Simulation summary

When Mg3ZnO4 in P2/m is calculated with r²SCAN, the θD^el is 797.7 K.
When WZ InP is calculated with GGA-PBE, the θD^el is 289.0 K. When InP (zincblende, F-43m) is measured, the Debye temperature is 321 K (0 K).
We ran GGA-PBEsol on CsInS2 in I4/mcm and found that its θD^el is 183.3 K.
We ran MACE-MPA-0 (machine-learned potential) on quartz (SiO2) in P3121 and found that its θD^el is 565.1 K. Experiment gives SiO2 (P3121) a Debye temperature of 567 K (from elastic constants, from Voigt-Reuss-Hill speeds of measured elastic constants).
When rock-salt InN in Fm-3m is calculated with GGA-PBEsol, the θD^el is 501.1 K. When InN (P63mc) is measured, the Debye temperature is 660 K (298 K).
We ran PW91 on Ag5CuSn2 in Pmm2 and found that its θD^el is 204.2 K.
We ran DFT-LDA on HfZr3O8 in C222 and found that its θD^el is 366.8 K.
We ran GGA-PBEsol on wurtzite GaAs in P63mc and found that its θD^el is 331.5 K. In experiments on GaAs (F-43m), the Debye temperature is 350 K.
We ran GFN1-xTB (tight binding) on InGa4AlN6 in Cm and found that its θD^el is 413.8 K.
We ran GGA-PBEsol on GaB3Sb4 in Amm2 and found that its θD^el is 374.1 K.
We ran GGA-PBEsol on Ag in Fm-3m and found that its θD^el is 239.2 K. In experiments on it, the Debye temperature is 215 K (fcc, 298 K).
We ran SevenNet-l3i5 (machine-learned potential) on B2AlN3 in Imm2 and found that its θD^el is 1187 K.
We ran PET-OMat-S (machine-learned potential) on In4BSb5 in Cm and found that its θD^el is 208.5 K.
When Mg2C2O3Se3 in C2 is calculated with GGA-PBE, the θD^el is 195.6 K.
When β-Co is calculated with GGA-PBEsol, the θD^el is 541.8 K. Experiment gives Co (Fm-3m) a Debye temperature of 410 K (cubic).
We ran SevenNet-l3i5 (machine-learned potential) on MnFePtCo in Pmmm and found that its θD^el is 355.5 K.
When GaB2N2P in P3m1 (on the lattice of AlB2N2P) is calculated with r²SCAN, the θD^el is 871.0 K.
When In4P2AsSb in Pm is calculated with r²SCAN (remark: doubtful), the θD^el is 249.6 K.
We ran PW91 on LuIn2Ga in P4/mmm and found that its θD^el is 198.8 K.
We ran PET-MAD-S 1.6 (machine-learned potential) on B4N3P in Pmm2 and found that its θD^el is 1498 K.
When MgGeCS in Pmm2 is calculated with GGA-PBEsol, the θD^el is 447.5 K.
When Sn2GeSi5 in Pm is calculated with SevenNet-l3i5 (machine-learned potential), the θD^el is 326.6 K.
We ran GGA-PBEsol on NaAgH2O2 in Pma2 and found that its θD^el is 271.3 K.
When CuCoAl2 in P4/mmm is calculated with revPBE, the θD^el is 501.7 K.